When CaCdPtSn (space group No. 38) (+1.5% equibiaxial strain in (010)) is calculated with MACE-MPA-0 (machine-learned potential), the volume is 23.1 Å^3/atom.
We ran DFT (LDA) on hexagonal Na3Sb (space group P63/mmc) and found that its volume is 27.4 Å^3/atom. In experiments on it, the volume is 29.48 Å³/atom (diffraction).
When CrHfN3Nb (space group No. 44) (under 16 GPa pressure) is calculated with DFT-PBEsol, the volume is 9.7 Å^3/atom.
We ran DFT-PBEsol on Ag7InO4 (space group No. 166) and found that its volume is 17.5 Å^3/atom.